tetragonal TlInTe2 (structure relaxed with r2SCAN+rVV10) was studied in HISS, where its calculated Eg equals 1.10 eV. As measured, TlInTe2 (I4/mcm) has a band gap of 0.86 eV (indirect).
Within r²SCAN0, Pr2Te4O11 (C2/c) (remark: 4f levels left out) is found to have a calculated Eg of 5.81 eV.
Within DD-RSH-CAM with spin-orbit coupling, cubic Cs2AgInCl6 (structure relaxed with r2SCAN+rVV10) is found to have a calculated Eg of 4.20 eV.
A15 V3Sn was studied in r²SCAN+D3, where its calculated Eg equals 0.00 eV. When V3Sn (Pm-3n) is measured, the band gap is 0 eV (a metal, no gap).
Within r²SCANh, α-TeO2 is found to have a calculated Eg of 4.16 eV. In experiments on TeO2 (P41212), the band gap is 3.58 eV (powder, 295 K, diffuse reflectance).
rutile-type MnF2 was studied in BLYP, where its calculated Eg equals 2.23 eV. Measurements on MnF2 (P42/mnm) find a band gap of 9.0 eV (rutile).
zinc-blende BeS (geometry optimized with r2SCAN) was studied in G₀W₀@HSE06, where its calculated Eg equals 5.04 eV. As measured, it has a band gap of 5.5 eV.
1T-PtS2 (structure relaxed with r2SCAN+rVV10) was studied in G₀W₀@r²SCAN, where its calculated Eg equals 1.33 eV. In experiments on it, the band gap is 0.95 eV (layer-type structure).